compound  theory  mean atomic volume [Å³/atom]  experiment
CsCl-type CoFe  PBEsol  11.1  volume = 11.66 Å³/atom (diffraction)